Computed values

HSE06@PBE predicts that a freestanding sheet of Bi3SbS3Te3 (-1% biaxial strain in its plane) has a theoretical lowest direct bandgap of 1.607 eV.

DFT-LDA gives AlGa3As4 (Cm) (Cm order with 46% unlike pairs) a ΔHf of -0.3 eV atom⁻¹.

SevenNet-0 (machine-learned potential) gives MgPb4S3Se2 (Cm) an average volume per atom of 27 A^3/atom.

GGA-PBEsol predicts that GaAlN2 (Cm) has a theoretical lowest direct bandgap of 2.725 eV.

SevenNet-0+D3(BJ) (machine-learned potential) gives Hg2ZnSe3 (C2) a bulk modulus B0 of 32 GPa.

GGA-PBEsol gives rutile MgF2 (P42/mnm) (-3.6% biaxial strain in the (001) plane) an average volume per atom of 10 A^3/atom. In experiments on unstrained MgF2 (P42/mnm), the volume is 10.88 Å³/atom (diffraction).

DFT-LDA predicts that Na8GaNbO8 (C2/m) has a ΔHf of -1.8 eV atom⁻¹.

GGA-PBE gives alpha′-Ag3In (Pm-3m) (-0.8% biaxial strain in the (111) plane) an average volume per atom of 19 A^3/atom. In the lab, unstrained Ag3In (Pm-3m) shows a volume of 17.79 Å³/atom (diffraction).

GGA-PBEsol predicts that K2PdCl4 (P4/mmm) (+2.4% biaxial strain in the (100) plane) has an average electron effective mass of 1.02 m0.

GGA-PBE gives Ni2Si3 (P-3m1) (on the lattice of Pt2Si3) a theoretical energy band gap of 0.0 eV.

HSE06@PBE predicts that CdGeO3 (R-3c) (-2% biaxial strain in the (0001) plane) has a theoretical lowest direct bandgap of 2.990 eV.

GGA-PBEsol predicts that YScGaN3 (Imm2) has a unit cell dimension a of 3.196 Å, a unit-cell edge length b of 4.663 Å, a c-axis length of 9.493 Å, a crystal density of 5.766 g/cm^3, an average distance from each atom to its closest neighbor of 2.193 Å and a shortest Sc–X distance (X in the first shell) of 2.182 Å.

PBEsol+D3 predicts that Ba3AsPO8 (R3m) has a theoretical energy band gap of 4.3 eV.

GGA-PBE predicts that Ta4NiS8 (P-3m1) (remark: doubtful: it includes the strain energy of another functional's geometry) has a ΔHf of -1.0 eV atom⁻¹.

PET-MAD-S 1.6 (machine-learned potential) gives NbW2Mo (Cmm2) (-1% biaxial strain in the (010) plane) an average volume per atom of 16 A^3/atom.

PET-OMat-S (machine-learned potential) predicts that Zr3CN (R3c) (+2.4% biaxial strain in the (0001) plane) has an average volume per atom of 15 A^3/atom.